Ti2SiGe in C2/m, no. 12, strained +5.4% in shear between [001] and [010] by AM05 (remark: doubtful) -> Fermi velocity averaged over the Fermi surface 3.704 10⁵ m/s
hcp Rh, uniaxial strain ∥ [0001]: +1% by DFT (r2SCAN) (remark: doubtful) -> Fermi velocity averaged over the Fermi surface 3.954 10⁵ m/s
Al2Cu in P4/mmm, no. 123 by revPBE (remark: doubtful) -> Fermi velocity averaged over the Fermi surface 10.04 10⁵ m/s
L11 NiCu by DFT (PBEsol) -> Fermi velocity averaged over the Fermi surface 3.334 10⁵ m/s
SiPb in Pm-3m, no. 221 by DFT (PBE) (remark: doubtful) -> Fermi velocity averaged over the Fermi surface 12.45 10⁵ m/s
PdAu in R-3m, -1.2% uniaxial strain along [1-100] by rev-vdW-DF2 -> Fermi velocity averaged over the Fermi surface 5.008 10⁵ m/s, energy relative to the unstrained structure 0.737 meV/atom, longitudinal stress in uniaxial tension (+) or compression (−) -1.369 GPa
ZrBr in R-3m, no. 166, +2.4% biaxial strain parallel to (0001) by vdW-DF-cx -> Fermi velocity averaged over the Fermi surface 1.599 10⁵ m/s, energy relative to the unstrained structure 12.57 meV/atom, half-trace of the in-plane stress tensor (compression negative) 3.347 GPa
CoNiGeSi in P4mm, no. 99 by WC -> Fermi velocity averaged over the Fermi surface 3.395 10⁵ m/s
ZrN in P63/mmc, no. 194 by DFT (r2SCAN) (remark: doubtful) -> Fermi velocity averaged over the Fermi surface 4.639 10⁵ m/s
TiPt2Pd in P4mm, no. 99, with the lattice vectors of TiCo2Pd by SCAN -> Fermi velocity averaged over the Fermi surface 4.365 10⁵ m/s, spin polarisation near the Fermi level 17.08 %
alpha′-Ag3In in Pm-3m, no. 221, under an applied pressure of 20 GPa by DFT (PBE) -> Fermi velocity averaged over the Fermi surface 13.04 10⁵ m/s
IrPt2 in Immm, no. 71, +3% biaxial strain parallel to (001) by DFT (PBE) -> Fermi velocity averaged over the Fermi surface 3.374 10⁵ m/s, energy relative to the unstrained structure 35.72 meV/atom, half-trace of the in-plane stress tensor (compression negative) 12.58 GPa
AgGaOS in P3m1, no. 156, under an applied pressure of 5 GPa by DFT (PBEsol) (remark: doubtful) -> Fermi velocity averaged over the Fermi surface 2.873 10⁵ m/s
SnSe in P63/mmc, no. 194 by DFT-LDA -> Fermi velocity averaged over the Fermi surface 6.942 10⁵ m/s
PbHgSeTe in R3m by AM05 -> Fermi velocity averaged over the Fermi surface 5.161 10⁵ m/s
Se in C2/m, no. 12 by DFT-LDA -> Fermi velocity averaged over the Fermi surface 5.979 10⁵ m/s
full-Heusler Co2FeSi by DFT (r2SCAN) -> Fermi velocity averaged over the Fermi surface 8.492 10⁵ m/s, maximum site-projected spin moment 3.090 Bohr magnetons [experiment: ordered moment 2.6 μB (L2_1 full Heusler, for Fe, 300 K, XMCD at L2)]
CoAgCu in Imm2, at 3 GPa by DFT (PBEsol) -> Fermi velocity averaged over the Fermi surface 2.255 10⁵ m/s, spin polarisation near the Fermi level -76.15 %, maximum site-projected spin moment 1.553 Bohr magnetons
AgNiCuBi in P3m1, no. 156, with the lattice vectors of AgAuCuBi by DFT (PBEsol) (remark: doubtful) -> Fermi velocity averaged over the Fermi surface 5.643 10⁵ m/s
AgAl in R-3m by rVV10 (remark: doubtful) -> Fermi velocity averaged over the Fermi surface 8.552 10⁵ m/s
Mg2PtZn in P4/mmm, no. 123, with the lattice vectors of Li2PtZn by DFT (PBE) (remark: doubtful) -> Fermi velocity averaged over the Fermi surface 9.114 10⁵ m/s
rock-salt InP in Fm-3m, no. 225 by DFT (PBE) (remark: doubtful) -> Fermi velocity averaged over the Fermi surface 7.095 10⁵ m/s
AgGaSe2 in P3m1 by DFT (PBEsol) (remark: doubtful) -> Fermi velocity averaged over the Fermi surface 2.211 10⁵ m/s
CoNiSnSi in P4mm, no. 99, with the lattice vectors of CoNiGeSi by LAK -> Fermi velocity averaged over the Fermi surface 4.010 10⁵ m/s